DFT results

Calculations on Sn3S2Se2Te2 (space group P3m1) with HSE06+D3(BJ) (remark: doubtful: it includes the strain energy of another functional's geometry) yield an energy of formation of -0.32 eV/atom.
Calculations on CSe2 (space group Pbcn) with HSE06 hybrid DFT (remark: doubtful: it includes the strain energy of another functional's geometry) yield an energy of formation of 0.72 eV/atom.
Calculations on BiScOS2 (space group P4/nmm) with vdW-DF-cx yield an energy of formation of -1.69 eV/atom.
Calculations on Mg2NiLi (space group Fm-3m) with r²SCAN-L yield an energy of formation of -0.11 eV/atom.
With r2SCAN meta-GGA, we obtain for Nb2AlC MAX phase (space group P63/mmc) an energy of formation of -0.63 eV/atom.
With PET-OMAD-S (machine-learned potential), we obtain for ZrSe3 (space group Cmcm) (remark: doubtful: it includes the strain energy of another functional's geometry) an energy of formation of -1.09 eV/atom.
Calculations on Sr3Sc2Cu2O5Se2 (space group I4/mmm) with r2SCAN meta-GGA yield an energy of formation of -2.65 eV/atom.
With DFT (PBEsol), we obtain for AgCu2HfSe4 (space group I-42m) an energy of formation of -0.41 eV/atom.
Calculations on Pt2Rh3Al5 (space group P4/mmm) with RPA@r²SCAN yield an energy of formation of -1.02 eV/atom.
Calculations on Ti3Fe4Sn (space group P4/mmm) with BLYP (remark: doubtful: it includes the strain energy of another functional's geometry) yield an energy of formation of -0.17 eV/atom.
With r2SCAN meta-GGA, we obtain for CaBeZn2S4 (space group I-42m) an energy of formation of -1.27 eV/atom.
When ZnAs2 (P21/c) is measured, the formation enthalpy is -73.61 kJ/mol (emf of a molten-salt cell). Calculations on ZnAs2 (space group I4122) with HSE06 hybrid DFT (remark: doubtful: it includes the strain energy of another functional's geometry) yield an energy of formation of -0.17 eV/atom.